{"compound": "PtAl₄ intermetallic", "space_group": "R-3m", "method": "r²SCAN", "V/N [Å³/atom]": 15.6}
{"compound": "2H-silicon carbide", "space_group": "P6₃mc", "system": "uniaxial [11-20] strain of +1%", "method": "GFN1-xTB (tight binding)", "V/N [Å³/atom]": 11.4, "measured": "unstrained SiC (P63mc): volume 10.34 Å³/atom (diffraction)"}
{"compound": "In₃As₂Sb", "space_group": "Pmn2₁", "method": "PET-MAD-S 1.6 (machine-learned potential)", "V/N [Å³/atom]": 30.5}
{"compound": "barium strontium magnesium antimonide (BaSr₃Mg₂Sb₄)", "space_group": "Cm", "method": "r2SCAN+SOC", "V/N [Å³/atom]": 35.6}
{"compound": "lithium gallium aluminum selenide (Li₂GaAlSe₄)", "space_group": "I-42m", "method": "PET-OMAD-S+D3(BJ) (machine-learned potential)", "V/N [Å³/atom]": 21.7}
{"compound": "hcp Cd", "space_group": "P63/mmc", "system": "-1.5% uniaxial strain along [11-20]", "method": "PBEsol", "V/N [Å³/atom]": 20.7, "measured": "unstrained Cd (P63/mmc): volume 21.59 Å³/atom (diffraction)"}
{"compound": "Ga2B2P3Sb", "space_group": "R3m", "method": "r2SCAN0", "V/N [Å³/atom]": 17.3}
{"compound": "NiAs-type titanium monoselenide", "space_group": "P6₃/mmc", "system": "biaxially strained by -2% in the (11-20) plane", "method": "PBEsol", "V/N [Å³/atom]": 16.2, "measured": "unstrained TiSe (P63/mmc): volume 17.06 Å³/atom (diffraction)"}
{"compound": "CaPAs", "space_group": "P2₁/m", "method": "PBEsol", "V/N [Å³/atom]": 20.9}
{"compound": "Ag₂LiAsTe₄", "space_group": "I-4", "method": "PET-OMAD-S (machine-learned potential)", "V/N [Å³/atom]": 30.0}
{"compound": "In₃GaSe₃S", "space_group": "R3m", "method": "HSE06+D3(BJ)", "V/N [Å³/atom]": 26.3}
{"compound": "W₂MoGeC₄", "space_group": "P3m1", "method": "r²SCAN", "V/N [Å³/atom]": 12.6}
{"compound": "beryllium cadmium zinc sulfide (BeCdZn₂S₄)", "space_group": "I-42m", "method": "PET-OMat-S (machine-learned potential)", "V/N [Å³/atom]": 19.8}
{"compound": "InAl₃AsSb₃", "space_group": "Cm", "system": "at p = 3 GPa", "method": "r2SCAN+D3(BJ)", "V/N [Å³/atom]": 27.2}
{"compound": "YRh₂Al₂ intermetallic", "space_group": "Fmmm", "method": "PET-MAD-S 1.6 (machine-learned potential)", "V/N [Å³/atom]": 17.7}
{"compound": "lithium iridium selenide (LiIrSe₂)", "space_group": "P-3m1", "method": "r²SCAN", "V/N [Å³/atom]": 18.1}
{"compound": "calcium zinc phosphide (CaZn₂P₂)", "space_group": "P-3m1", "system": "uniaxial [11-20] strain of +3%", "method": "PET-MAD-S 1.6 (machine-learned potential)", "V/N [Å³/atom]": 19.4, "measured": "unstrained CaZn2P2 (P-3m1): volume 19.31 Å³/atom (diffraction)"}
{"compound": "lead telluride", "space_group": "P6₃/mmc", "system": "uniaxial [11-20] strain of -1.6%", "method": "MS2", "V/N [Å³/atom]": 33.8, "measured": "unstrained PbTe (Fm-3m): volume 33.60 Å³/atom (diffraction)"}
{"compound": "Ag₂SiTe₃", "space_group": "C2/c", "method": "PET-OMat-S (machine-learned potential)", "V/N [Å³/atom]": 32.7}
{"compound": "SrAuZn₂Ga intermetallic", "space_group": "I4mm", "method": "r²SCAN", "V/N [Å³/atom]": 20.7}
{"compound": "SnSiO₄", "space_group": "I-4", "method": "rSCAN", "V/N [Å³/atom]": 17.8}
{"compound": "barium lanthanum cobalt sulfide (BaLaCoS₄)", "space_group": "I4mm", "method": "r²SCAN", "V/N [Å³/atom]": 22.8}
{"compound": "lead indium nitride (PbInN)", "space_group": "P4/nmm", "method": "PET-MAD-S 1.6 (machine-learned potential)", "V/N [Å³/atom]": 20.5}
{"compound": "hafnium indium nitride (Hf₂InN)", "space_group": "R3m", "method": "revTPSS", "V/N [Å³/atom]": 16.5}